1. Cu2CoAl3 in P4/mmm: SevenNet-l3i5 (machine-learned potential) (remark: doubtful: it relaxed to a cell whose proportions differ from the given one's by over 8%; without LO-TO splitting) highest-frequency Γ mode without LO–TO splitting 321 cm-1
2. Hg3Cd2Se5 in R-3m: DFT-LDA (remark: doubtful: the average over energy may be far from the value at the Fermi level itself, and can even change the other way) DOS within ~0.2 eV of E_F 0.430 states/eV per atom
3. Cd3Hg3S2Te4 in P3m1: GGA-PBEsol mean atomic volume 31.2 Å^3/atom
4. Hf2Ni4ZnGa in P312: OFR2 (remark: doubtful: it includes the strain energy of another functional's geometry) E_form -0.53 eV/atom
5. MgZn5SeTe5 in P3m1: DFT-LDA calculated direct gap E_g,dir 1.337 eV
6. tetragonal calcium titanium trioxide, +2.4% uniaxial strain along [100]: MGGAC calculated band-gap energy 2.90 eV; vs experiment: unstrained CaTiO3 (Pnma): band gap = 3.49 eV
7. Nb4Mo8IrRh3 in Cm, +1.5% biaxial strain in the (001) plane: r²SCAN longest Mo bond length in the first coordination shell 3.239 Å, out-of-plane strain ε_⊥ for the (001) orientation -0.928 %
8. VNiSi3 in P2/m: r²SCAN net magnetization 0.37 μB per atom
9. Y2RePt3Si4 in P-4m2, +4.5% biaxial strain in the (001) plane: r²SCAN mean atomic volume 17.9 Å^3/atom
10. PdNi in Cmcm, no spin: DFT-LDA (remark: doubtful: it includes the strain energy of another functional's geometry) total energy minus that of the run with ferromagnetic starting moments 59.81 meV per Ni atom
11. SnTe3 in P4/nmm, started as P4/nmm: rVV10 bulk modulus K 43 GPa
12. Mn5Te4 in I4/m, spins ferromagnetic: r²SCAN a 10.49 Å, c-axis length 4.081 Å, ρ 5.807 g/cm3, average nearest-neighbor distance ⟨d_NN⟩ 2.876 Å
13. LaSH in P-6m2, at 3 GPa: GGA-PBEsol directionally averaged hole effective mass (harmonic mean) 0.400 mₑ
14. C6H6S6 in P21/c, +2.4% uniaxial strain along [010], other dimensions held: r²SCANh (remark: doubtful: a control may not isolate what it is meant to, or may not be quite as described) calculated direct gap E_g,dir 3.392 eV
15. AgSn5Sb4 in I4/mmm: r²SCAN ρ 7.056 g/cm3, average nearest-neighbor distance ⟨d_NN⟩ 2.993 Å, a 4.299 Å, c-axis length 30.27 Å, average Ag-site bond length (6 nearest neighbors) 2.989 Å
16. Ni3AuSn2 in P6/mmm: PET-OMat-S (machine-learned potential) E_form -0.14 eV/atom
17. InB3N2As2 in Pmm2: GW (G0W0 from r²SCAN) calculated band-gap energy 0.54 eV
18. WCrSi4C6 in P3m1, +2.4% biaxial strain in the (0001) plane: MS0 DOS within ~0.4 eV of E_F 0.179 states/eV per atom, near-E_F spin polarization 15.33 %, highest spin magnetic moment among all atomic sites 2.151 μB
19. HfV2C2 in Immm: HSE mean atomic volume 11.9 Å^3/atom
20. RbCeS2 in R-3m: LDA (VWN) highest spin magnetic moment among all atomic sites 0.917 μB
21. PbGe2Si5 in Pmm2: GGA-PBEsol (remark: without LO-TO splitting) highest-frequency Γ mode without LO–TO splitting 457 cm-1
22. Co2Pd2Si in Cmmm: PET-OMat-S (machine-learned potential) mean atomic volume 13.8 Å^3/atom
23. ordered ZrSe2.5S0.5 in Pm: GFN1-xTB (tight binding) mean atomic volume 21.4 Å^3/atom
24. C5FeO5 in C2/c: HSE06+D3 a 11.72 Å, unit-cell parameter b 6.742 Å, c-axis length 9.312 Å, ρ 1.861 g/cm3, average nearest-neighbor distance ⟨d_NN⟩ 1.202 Å, interaxial angle β in the conventional cell 108.1 deg; vs experiment: a = 11.71, b = 6.8, c = 9.28 Å (X-ray diffraction, on the paper's own axes)